With DFT-PBEsol, we obtain for SrCr4Se8 (space group No. 166) (FM state) a volume of 24.3 Å³ per atom.

With PET-OMat-S (machine-learned potential), we obtain for CsKWBr6 (space group F-43m) a volume of 35.8 Å³ per atom.

With PET-MAD-S 1.6+D3(BJ) (machine-learned potential), we obtain for C3H3N7O3 (space group No. 2) ((100) plane strained biaxially by +1.6%) a volume of 11.0 Å³ per atom. As measured, unstrained C3H3N7O3 (P-1) has a volume of 10.86 Å³/atom (150 K, diffraction).

Calculations on PrAgAl3 (space group No. 107) ((100) plane strained biaxially by -0.75%) with DFT-PBEsol yield a volume of 19.9 Å³ per atom.

Calculations on AuInSn (space group P4mm) (at 4 GPa) with DFT-PBEsol yield a volume of 21.3 Å³ per atom.

With hybrid DFT (HSE06), we obtain for SrPdBr6 (space group R-3) (-1% uniaxial strain along [1-100]) a volume of 31.1 Å³ per atom.

With hybrid DFT (HSE06), we obtain for Ti2GaN MAX phase ([0001] axis strained uniaxially by +1.5%) a volume of 12.9 Å³ per atom.

With PET-OMat-S (machine-learned potential), we obtain for hexagonal lanthanum oxide ([11-20] axis strained uniaxially by -2%) a volume of 16.6 Å³ per atom. Measurements on unstrained La2O3 (Ia-3) find a volume of 18.62 Å³/atom (diffraction).